Computed values

Compound, Symmetry, System, Functional, Remark, Result, experimental value
NaFeSe2, I-4m2, -, LDA+SOC, not the ground state, calculated band gap 0.00 eV, -
LuNbO4, P21/c, -, r2SCAN, -, calculated band gap 2.53 eV, -
A15 V3Pt, -, -1.5% strain applied along the [110] axis, CHGNet 0.3.0 (machine-learned potential), -, atomic volume 13.9 A^3/atom, unstrained V3Pt (Pm-3n): volume 13.89 Å³/atom (diffraction)
orthorhombic Cu2GeSe3, -, (001) plane strained biaxially by -0.5%, r2SCAN, -, atomic volume 21.5 A^3/atom, "unstrained Cu2GeSe3 (Cc): volume 21.48 Å³/atom (293 K, diffraction)"
V3CN2, Immm, -, HSE12s, -, N(E) within ~0.2 eV of E_F 0.553 states/eV per atom, -
PbCd3Se3Te, Pmm2, -1.5% biaxial strain in the (010) plane, optPBE-vdW, -, strain energy E_s 2.087 meV per atom; direction-averaged in-plane stress σ_ip (positive for tension) -0.582 GPa, -
In4PAs2Sb, P-4m2, -, MS-B86bl, -, E_f -0.18 eV/atom, -
Zr6GaAl, P-6m2, -, r2SCAN, -, atomic volume 20.9 A^3/atom, -
Ti3Ir2NiAl3, P-62m, "+4.5% biaxial strain in (0001), no Poisson relaxation", WC, -, N(E) within ~0.2 eV of E_F 0.469 states/eV per atom, -
LiO2Cl, Cmcm, under an applied pressure of 1 GPa, rev-vdW-DF2, doubtful: the differences between the cells may be largely numerical noise or rounding; without LO-TO splitting, ω_max(Γ) 756 cm^-1, -
Sr2ScNbO6, Fm-3m, -, r2SCAN, -, calculated band gap 3.26 eV, -
YSc2Ni3, P4/mmm, -, PBEsol, -, atomic volume 16.3 A^3/atom, -